Calculated properties

compound	symmetry	system	theory	remark	highest phonon wavenumber at q = 0 (without LO–TO splitting) [1/cm]	lab value
Fe6SiGe2	P-62m	-	r2SCAN	without LO-TO splitting	444	-
Pb₄ZnSe₂Te₃	R3m	constrained to the Pb₄CdSe₂Te₃ lattice	HSE06	without LO-TO splitting	144	-
Au5In	P-62m	-	PBEsol	without LO-TO splitting	150	-
VW2	I4/mmm	-	HSE06	without LO-TO splitting	326	-
scandium rhodium nickel boride (ScRh₂NiB)	P4/mmm	(110)-plane biaxial strain: -1.5%	HSE06	without LO-TO splitting	635	-
rubidium chromium fluoride (RbCrF₆)	R3̄	-	HSE06	doubtful; without LO-TO splitting	681	-
bismuth titanium oxide (Bi₂Ti₄O₁₁)	C2/m	-0.5% [010] uniaxial strain	HSE06	without LO-TO splitting	918	-
Ba-Au-In compound BaAuIn₃	I4mm	(110) in-plane biaxial strain of +2%, no out-of-plane cell relaxation	HSE06	without LO-TO splitting	132	-
1T-NbTe₂	-	uniaxial [112̄0] strain of +2.25%, laterally clamped	rVV10	without LO-TO splitting	239	unstrained NbTe2 (monoclinic distorted 1T, C2/m): highest zone-centre phonon = 254.1 cm⁻¹ (Raman spectroscopy)
calcium zirconium hafnium oxide (CaZrHf₂O₇)	C2	(001)-plane biaxial strain: +2%	PBEsol	without LO-TO splitting	815	-
cubic ZnS	-	shear strain of +6.75% between the [110] and [001] directions	r²SCAN+D3(BJ)-ATM	without LO-TO splitting	284	unstrained ZnS (F-43m): highest zone-centre phonon = 278 cm⁻¹ (at 16 K, by Raman scattering)
silver aluminum telluride (AgAlTe₂)	Pmn2₁	(100) in-plane biaxial strain of +1.6%, no out-of-plane cell relaxation	r2SCAN	without LO-TO splitting	349	-